{"compound": "Sr₂NbO₄", "space_group": "I4/mmm", "system": "(1 0 0)-oriented surface, 6.0 Å film", "method": "TASK", "work function [eV]": 2.12}
{"compound": "RuRhTe₄", "space_group": "P2₁/c", "system": "(0 1 0)-oriented surface, 12.8 Å film", "method": "vdW-DF3-opt1", "remark": "doubtful: it includes the strain energy of another functional's geometry", "surface energy [J/m2]": 0.87}
{"compound": "Na2CdSiSe4", "space_group": "I-4", "system": "(100) surface, 6.7 Å film", "method": "HSEsol", "theoretical smallest direct gap [eV]": 2.887}
{"compound": "AgAlS₂ (silver aluminium sulfide)", "space_group": "Pna2₁", "system": "(1 0 0)-oriented surface, 9.9 Å film", "method": "DFT-LDA", "electron affinity [eV]": 4.43}
{"compound": "TiSnSSe₃", "space_group": "Cm", "method": "rVV10", "energy of formation [eV/atom]": -0.71}
{"compound": "BaMgAl₃", "space_group": "I4̄m2", "system": "In replacing Mg, 1 in 9", "method": "PET-OMat-S (machine-learned potential)", "substitution energy [eV]": -0.40}
{"compound": "Cu₂SnTe₃", "space_group": "Cm", "method": "DFT (PBEsol)", "density of states within about 0.4 eV of the Fermi level [states/eV per atom]": 0.228}
{"compound": "MgCu₂O₄", "space_group": "Imma", "system": "neutral Cu monovacancy (4-fold site), 28-atom cell, from the pure elements", "method": "r²SCAN+D3(BJ)-ATM", "remark": "doubtful: it includes the strain energy of another functional's geometry", "defect formation energy [eV]": 4.25}
{"compound": "delafossite PdCoO₂", "space_group": "R3̄m", "system": "Nb replacing Co, 14.3% Nb", "method": "HSE06 hybrid DFT", "remark": "doubtful: the average over energy may be far from the value at the Fermi level itself, and can even change the other way", "density of states within about 0.4 eV of the Fermi level [states/eV per atom]": 0.263}
{"compound": "AuCu3", "space_group": "Pmmm", "observed": "AuCu3 (Pm-3m): volume 13.08 Å³/atom (diffraction)", "method": "PET-OMat-S (machine-learned potential)", "volume [Å³/atom]": 13.4}
{"compound": "HgMoNiIr", "space_group": "I4/mmm", "method": "PET-OMat-S (machine-learned potential)", "bulk modulus [GPa]": 185}
{"compound": "Sc8Si", "space_group": "I4/mmm", "method": "r2SCAN meta-GGA", "energy of formation [eV/atom]": -0.11}
{"compound": "In₃GaTe₄", "space_group": "R3̄m", "method": "PET-MAD-S 1.6 (machine-learned potential)", "volume [Å³/atom]": 29.0}
{"compound": "CaSc₂Pt₃", "space_group": "P4/mmm", "system": "(1 0 1)-oriented surface, 12.4 Å film", "method": "rev-vdW-DF2", "remark": "doubtful: it includes the strain energy of another functional's geometry", "surface energy [J/m2]": 1.69}
{"compound": "Cs₂YbCl₄", "space_group": "I4/mmm", "method": "DFT (PBEsol)", "energy of formation [eV/atom]": -2.21}
{"compound": "In₃GaSb₄", "space_group": "P4̄m2", "system": "Ge replacing Ga, 1 in 4", "method": "r²SCAN+D3(BJ)-ATM", "remark": "doubtful", "net spin moment of the cell [μB]": 0.277, "largest spin moment on one atom [μB]": 0.040}
{"compound": "A15 Mo₃Ge", "system": "vanadium replacing Mo, 1 in 24", "method": "r2SCAN meta-GGA", "substitution energy [eV]": -0.65}
{"compound": "H₂P₂ZrO₆", "space_group": "P3̄", "system": "2D sheet, 2 layers", "method": "r²SCAN+D3(BJ)", "ionization energy [eV]": 7.10}
{"compound": "Mg₂GaPN₄", "space_group": "Pmn2₁", "system": "Hg replacing Ga, 1 in 4", "method": "DFT-LDA", "remark": "doubtful: the moment doesn't fit the electron count, so bands are partly filled on this k-mesh", "theoretical widest gap near the Fermi level [eV]": 2.129, "theoretical gap between filled and empty levels [eV]": 0.000}
{"compound": "Fe₃Pt₅", "space_group": "P2/m", "system": "Al replacing Pt (site 4 of 4), 1 in 20", "method": "DFT (PBEsol)", "substitution energy [eV]": -1.10}
{"compound": "ScZrSnC", "space_group": "P3̄m1", "system": "neutral Sn monovacancy, 32-atom cell, from the pure elements", "method": "HSE06 hybrid DFT", "remark": "doubtful: it includes the strain energy of another functional's geometry", "defect formation energy [eV]": 2.23}
{"compound": "Ru₅Ir₄", "space_group": "I4/mmm", "method": "DFT-LDA", "density of states within about 0.2 eV of the Fermi level [states/eV per atom]": 0.920}
{"compound": "TaSn₂S₂Se₄", "space_group": "P3m1", "system": "Cl replacing S (next to 3 Ta), 1 in 8", "method": "rVV10", "remark": "doubtful: the average over energy may be far from the value at the Fermi level itself, and can even change the other way", "density of states within about 0.4 eV of the Fermi level [states/eV per atom]": 0.271}
{"compound": "Nb₅V₃Pd", "space_group": "Imm2", "method": "BEEF-vdW", "density of states within about 0.4 eV of the Fermi level [states/eV per atom]": 1.105, "energy of mixing from Nb8Pd and V8Pd in the I4/mmm structure [meV/atom]": 34.91}